First-principles data

Compound; Symmetry; Case; observed; Theory; Remark; Result
Sn2PtS6; P-3m1, trigonal; neutral Pt-site vacancy (VPt), 36-atom simulation cell; -; PBE0@PBE; -; "calculated width of the largest electronic gap close to E_F 1.862 eV; calculated energy gap between occupied and unoccupied states 1.862 eV"
WP2; C2/m, monoclinic; -; volume = 14.60 Å³/atom (diffraction); PBEsol; -; V/N 14.4 A^3/atom
CuMnSb; I-4m2, tetragonal; Ge replacing Sb (GeSb), 1-in-8 replacement; -; PBEsol; -; "DOS near E_F (about ±0.4 eV) 0.383 states/eV per atom; total spin moment m_s of the cell 0.060 μB; largest on-site spin moment 3.769 μB"
MgZnGe4O10; Amm2; neutral Ge vacancy (site 2 of 2), 48-atom cell; -; PBE; -; "total spin moment m_s of the cell 2 μB; largest on-site spin moment 0.822 μB"
AuGa; Pnma, orthorhombic; Si replacing Ga (SiGa), dopant: Si, 12.5%; -; PW91; doubtful: the k-mesh, or the interpolation on it, may be too coarse; DOS near E_F (about ±0.4 eV) 0.293 states/eV per atom
CoNiCu(010) slab; Imm2, orthorhombic; 5.3 Å thick film; -; PBE; -; workfunction 4.47 eV
Mn2Co4GaSi; R-3m, rhombohedral; neutral Mn-site vacancy (VMn), 32-atom simulation cell; -; PBEsol; -; "DOS near E_F (about ±0.4 eV) 0.618 states/eV per atom; spin polarization near E_F 52.35 %; total spin moment m_s of the cell 29.45 μB; largest on-site spin moment 2.587 μB"
β-Si3N4; -; neutral interstitial Li atom (Li_i), 28-atom simulation cell; -; PBE; -; greatest distance moved by any host atom 0.065 Å
MoGeSi; I4mm; (110) surface, 9.2 Å film; -; PBEsol; -; "average nearest-neighbor distance 2.554 Å; film thickness t from the outermost nuclear positions 7.085 Å; closest atom–atom distance 2.502 Å"
Ga3SbS4; I4/mmm; (100) surface, 8.1 Å film; -; PBEsol; -; surface energy 0.27 J/m²
Cd5S4Se; Cm, monoclinic; Mn replacing Cd (MnCd) (site 3 of 5), 1-in-15 replacement; -; PBEsol; -; "a-axis lattice constant 13.75 Å; b 4.145 Å; c 10.16 Å; average nearest-neighbor distance at the 4-coordinate dopant site 2.431 Å; relative change in mean atomic volume -1.186 %"
cubic ZnTe; -; -; volume = 28.22 Å³/atom (diffraction); SevenNet-l3i5 (machine-learned potential); -; V/N 29.6 A^3/atom